Computed values

| Formula | Symmetry | Case | Method | Remark | Result | lab value |
|---|---|---|---|---|---|---|
| Cr4Nb2Si5 (chromium niobium silicide) | Ibam, #72 | - | PBE | - | ΔE_f -0.47 eV/atom | - |
| Pb5S2Se2Te | Amm2, #38 | - | PBEsol | - | mass density 8.072 g/cm^3; mean nearest-neighbour distance 2.951 Å; cell length a 6.116 Å; cell parameter along the b axis 6.115 Å; c lattice constant 30.49 Å | - |
| BaSrPCl | P4/mmm, #123 | - | r2SCAN | - | ΔE_f -1.88 eV/atom | - |
| FeCoNi2 intermetallic | Pmm2, #25 | - | SevenNet-0 (machine-learned potential) | - | ΔE_f -0.02 eV/atom | - |
| magnesium silicon phosphide | I-42d, #122 | in the MgSiAs2 lattice | PBE0@PBE | - | calculated lowest direct band-gap energy E_dir 2.853 eV | unstrained MgSiP2 (chalcopyrite, I-42d): band gap = 2.34 eV (UV-vis-NIR transmittance) |
| ordered Sn0.5Ge0.5N | Ima2, #46 | - | PBE | - | direction-averaged hole mass m_h (harmonic mean) 0.635 m0 | - |
| MgZn2O3 (magnesium zinc oxide) | Cmc21, #36 | shear strain of +4.5% between the [010] and [100] directions | LAK | - | calculated bandgap 2.44 eV | MgZn2O3 (alloy, P63mc): band gap = 3.99 eV (film, optical transmission) |
| Sr2RuPbO6 | P4/mmm | - | SevenNet-l3i5 (machine-learned potential) | without LO-TO splitting | highest optical phonon frequency at Γ 674 cm^-1 | - |
| cubic manganese hexafluorozirconate | - | - | HSE06 | - | highest spin moment of any atom 4.312 μB | - |
| Ba3SrNb2O9 (barium strontium niobium oxide) | P-3m1, #164 | uniaxial strain ε = +1% along [0001] | PET-MAD-S 1.6 (machine-learned potential) | - | E_strained − E_unstrained 0.307 meV atom⁻¹; uniaxial stress (+ tensile, − compressive) 0.637 GPa | - |
| InGaO3 (indium gallium oxide) | R-3, #148 | under biaxial strain of +1.6% in the (0001) plane | PW91 | - | direction-averaged hole mass m_h (harmonic mean) 2.007 m0; E_strained − E_unstrained 6.605 meV atom⁻¹; avg. in-plane stress (+ = tension) 5.628 GPa | - |
| ReO3-type tungsten(VI) oxide | - | uniaxial strain ε = -1.6% along [001] | LDA | - | volume 13.4 Å³/atom | unstrained WO3 (P21/c): volume = 13.24 Å³/atom (diffraction) |